First-principles data

Crystal; Symmetry; Case; experimental value; Method; Remark; Result
Li2BaSi(100); Pmmn; 9.3 Å thick film; -; PW91; doubtful: it includes the strain energy of another functional's geometry; surface formation energy 0.68 J/m2
rock-salt AgCl; Fm-3m; (001) surface, 13.6 Å film; bulk AgCl (Fm-3m): smallest direct gap = 5.1 eV (roughly, at an unstated temperature, from the absorption edge); r2SCAN; -; computed lowest direct band-gap energy E_dir 2.885 eV
HfSSe; -; neutral Hf-site vacancy (next to 1 S and 5 Se) in a sheet, 27-atom simulation cell; -; HSE06; doubtful; VBM depth below vacuum 6.49 eV
double perovskite Ba2MgWO6; Fm-3m; -; a = 8.112 Å (diffraction); PBE; -; "lattice parameter a 8.190 Å; ρ_calc 6.999 g cm⁻³; ⟨dNN⟩ 2.158 Å; average distance from Ba to its 12 nearest neighbors 2.897 Å"
TaVO5; P21/m; (010) surface, 5.6 Å film; -; HSEsol; -; electron affinity 4.45 eV
MgZn2O3; P3m1; H-for-O substitution (next to 3 Mg and 1 Zn), on 1 of 12 sublattice sites; -; PBEsol; -; substitution energy E_sub 5.38 eV
CsCl-type CoTi(110); -; 8.4 Å thick film; -; vdW-DF2; -; net spin moment 0.11 μB per atom
SnSi2Ge3; P3m1; (11-20) surface, 6.2 Å film, hydrogen-capped; -; PBE; -; electron affinity 3.42 eV
CdMgTe2(11-20); P3m1; 9.1 Å thick film; -; PBEsol; -; "⟨dNN⟩ 2.749 Å; vertical distance between the film's topmost and bottommost nuclei 7.317 Å; shortest interatomic distance 2.722 Å"
BAs; P63/mmc; -; -; LDA; -; E_f 0.45 eV/atom
monoclinic Ga2S3; Cc; (010) surface, 13.1 Å film; -; HSE06@PBE; -; VBM depth below vacuum 6.86 eV
InAlAsSb; P3m1; neutral As-site vacancy, 36-atom simulation cell; -; LDA; -; electronic DOS in a window of about ±0.4 eV centered on the Fermi energy 0.194 states/eV per atom
MnZnSe2; P3m1; (11-20) surface, 8.1 Å film; -; PBEsol; -; "⟨dNN⟩ 2.417 Å; vertical distance between the film's topmost and bottommost nuclei 6.567 Å; shortest interatomic distance 2.364 Å"
Al5Sb2PAs2; Cm; -; -; r2SCAN; doubtful: it includes the strain energy of another functional's geometry; ΔH_mix relative to Al5P3As2 (Imm2) and Al5Sb3As2 (Imm2) 23.28 meV/atom
In2GaP3(100); I-4m2; 6.1 Å thick film; -; PBEsol; -; "⟨dNN⟩ 2.449 Å; vertical distance between the film's topmost and bottommost nuclei 4.615 Å; shortest interatomic distance 2.357 Å"
AuSn4; -; (001)-oriented slab, ~10 Å thick, outermost Sn replaced by Sb; -; PBE; -; "⟨dNN⟩ 2.836 Å; height difference Δz between the highest and lowest atoms 8.774 Å; substituent–host nearest-neighbor distance in the film 2.758 Å"